Pr2Zn5Sn (Cmcm): theory against experiment

Volume
- calculated, r²SCAN: 20.91 Å³/atom
- expt.: 21.02 Å³/atom (200 K, diffraction)